DFT results

Q: What does HSE give for GaY₃O₆ (space group Cmc2₁, no. 36)?
A: The calculated band gap is 5.45 eV.
Experimentally, GaY3O6 (Cmc21) has a band gap of 5.49 eV (powder, UV-visible absorption).